First-principles data

With r²SCAN, we obtain for ORh$_{2}$Sc$_{6}$ (P2$_{1}$/c) a fractional change in magnetic moment per fractional change in volume of 2.93 and a K of 102 GPa.

Calculations on Ag$_{2}$GeS$_{4}$Zn (Pmn2$_{1}$) with r²SCAN yield an elastic modulus c$_{11}$ of 92.5 GPa, an elastic modulus c$_{12}$ of 46.5 GPa, an elastic modulus c$_{13}$ of 36.2 GPa, an elastic modulus c$_{22}$ of 96.1 GPa, an elastic modulus c$_{23}$ of 54.8 GPa and an elastic modulus c$_{33}$ of 117 GPa.

With r²SCAN, we obtain for AlC$_{4}$Eu$_{2}$LiN$_{8}$ (C2/c) a fully spin-polarised energy range at the top of the valence band of 3.22 eV and an energy separation between the spin-up and spin-down conduction band minima of 0.30 eV.

With r²SCAN+U, we obtain for Ca2Fe2O7 (Imma) a rigidity modulus of 89.4 GPa, a tensile modulus of 223 GPa, a Poisson's ratio σ of 0.25, a ρ$_{calc}$ of 4.16 g/cc, a K of 147 GPa and a universal anisotropy of 0.12.

With r²SCAN, we obtain for AgCa$_{2}$Zn$_{5}$ (Cmcm) a Bader volume averaged over Ca sites of 14.6 Å3, a Bader volume averaged over Ag sites of 30.9 Å3 and a Bader volume averaged over Zn sites of 19.8 Å3.

With r²SCAN, we obtain for La$_{2}$Pd$_{2}$Sn (P4/mbm) an elastic modulus c$_{11}$ of 110 GPa, an elastic modulus c$_{12}$ of 58.6 GPa, an elastic modulus c$_{13}$ of 66.4 GPa, an elastic modulus c$_{33}$ of 113 GPa, an elastic modulus c$_{44}$ of 34.0 GPa and an elastic modulus c$_{66}$ of 33.4 GPa.

With r²SCAN, we obtain for NbAs (Cmcm) an elastic modulus c$_{11}$ of 270 GPa, an elastic modulus c$_{12}$ of 99.1 GPa, an elastic modulus c$_{13}$ of 114 GPa, an elastic modulus c$_{22}$ of 310 GPa, an elastic modulus c$_{23}$ of 85.8 GPa and an elastic modulus c$_{33}$ of 325 GPa.

With r²SCAN, we obtain for Ag$_{3}$Au$_{12}$Ti (P4/mmm) a mean Bader charge on titanium atoms of 1.56 e, a mean Bader charge on silver atoms of 0.29 e and a mean Bader charge on gold atoms of -0.20 e.

With r²SCAN+rVV10, we obtain for Ag3TaSe2S2 (Cmm2) an elastic modulus c$_{11}$ of 36.4 GPa, an elastic modulus c$_{12}$ of 25.7 GPa, an elastic modulus c$_{13}$ of 10.3 GPa, an elastic modulus c$_{22}$ of 41.1 GPa, an elastic modulus c$_{23}$ of 11.4 GPa and an elastic modulus c$_{33}$ of 52.5 GPa.

Calculations on AuMg$_{3}$Zn$_{2}$ (P4/mmm) with r²SCAN yield a volume-normalized absorption cross section of a small nanosphere in water (400–700 nm) of 7.8 μm²/μm³ and a volume-normalized absorption cross section of a small nanosphere in water (700–1350 nm) of 1.3 μm²/μm³.

Calculations on ScOI (C2/m) with HSE06 yield a calculated lowest direct bandgap of 3.32 eV, a calculated band gap with SOC of 2.92 eV and a calculated lowest direct bandgap including spin-orbit interaction of 3.15 eV.

Calculations on Au$_{3}$Ba$_{2}$SbSn$_{4}$ (P$\bar{4}$m2) with r²SCAN yield an electronic density of states N(E$_{F}$) with SO coupling of 0.34 per eV per atom.

Calculations on Ir$_{3}$Si$_{4}$ (Pnma) with r²SCAN yield an elastic modulus c$_{44}$ of 114 GPa, an elastic modulus c$_{55}$ of 118 GPa and an elastic modulus c$_{66}$ of 78.8 GPa.

Calculations on Ag$_{5}$Cl$_{8}$Cu (I$\bar{4}$) with r²SCAN+rVV10 yield an atomic volume of 22.1 Å³/atom.

With r²SCAN+U, we obtain for Al$_{2}$Li$_{3}$MnO$_{6}$ (P$\bar{1}$) a 3d orbital population per Mn atom (occupied states) of 4.9, a centroid of the occupied Mn 3d PDOS (E$_{VBM}$ = 0) of -3.11 eV, a 3p orbital population per Al atom (occupied states) of 0.7, a centroid of the occupied Al 3p PDOS (E$_{VBM}$ = 0) of -4.00 eV, a 2p orbital population per O atom (occupied states) of 5.2 and a centroid of the occupied O 2p PDOS (E$_{VBM}$ = 0) of -2.83 eV.

With r²SCAN, we obtain for LaO$_{6}$SbTi (P$\bar{3}$1c) a principal EFG component V$_{zz}$ at the La site of -6.21 ×10²¹ V/m², a (V$_{xx}$ − V$_{yy}$)/V$_{zz}$ at the La site of 0.00, a La NQCC (absolute value) of 31.0 MHz, a highest NQR transition frequency for La of 6.63 MHz, a principal EFG component V$_{zz}$ at the Ti site of 1.19 ×10²¹ V/m² and a (V$_{xx}$ − V$_{yy}$)/V$_{zz}$ at the Ti site of 0.00.

Calculations on BaCaAs2O7 (P-1) with r²SCAN yield a 5p orbital population per Ba atom (occupied states) of 5.9, a centroid of the occupied Ba 5p PDOS (E$_{VBM}$ = 0) of -9.76 eV, a 4s orbital population per As atom (occupied states) of 0.5, a centroid of the occupied As 4s PDOS (E$_{VBM}$ = 0) of -7.81 eV, a 4p orbital population per As atom (occupied states) of 1.2 and a centroid of the occupied As 4p PDOS (E$_{VBM}$ = 0) of -4.12 eV.

With r²SCAN, we obtain for Co$_{4}$GaY (F$\bar{4}$3m) a saturation magnetization of 0.89 T and a spin polarisation at the Fermi level of -52 %. As measured, Co4GaY (alloy, P6/mmm) has a saturation moment per atom of 0.7167 μB (4 K, magnetisation to 9 T).

With r²SCAN+U, we obtain for BaNb$_{2}$O$_{6}$Ti$_{2}$ (P4/mmm) a rigidity modulus of 106 GPa, a tensile modulus of 270 GPa, a Poisson's ratio σ of 0.27, a ρ$_{calc}$ of 6.18 g/cc, a K of 194 GPa and a universal anisotropy of 0.24.

Calculations on GdI$_{6}$K$_{2}$Tl (C2) with r²SCAN+rVV10 yield an elastic modulus c$_{46}$ of -0.3 GPa.

Calculations on Pd$_{5}$RhSc$_{4}$ (C2/m) with r²SCAN yield an atomic volume of 16.7 Å³/atom.

Calculations on MoO$_{6}$PaSr (P$\bar{3}$1c) with r²SCAN yield a 300 K effective density of valence-band states N$_{V}$ of 1.2e+21 per cm³, an energy offset ΔE to the next same-spin valence band of 0.00 eV and a depth of the opposite-spin valence-band top below the VBM of 2.52 eV.

With r²SCAN+rVV10, we obtain for TlAgScCl6 (C2) a net spin moment of 0.00 μ_B/atom.

With r²SCAN, we obtain for InPt$_{2}$Y (P6$_{3}$/mmc) (remark: metallic, and in good metals electrons carry most of the heat) an electronic contribution to the thermal conductivity at 300 K (Wiedemann–Franz law) of 32 W m⁻¹ K⁻¹, a bulk modulus divided by modulus of rigidity of 3.37, a speed of longitudinal sound waves of 3.93 km s⁻¹, a shear sound velocity of 1.81 km s⁻¹, a Debye velocity of 2.04 km s⁻¹, a characteristic Debye temperature Θ of 223 K and a minimum lattice thermal conductivity of 0.57 W m⁻¹ K⁻¹.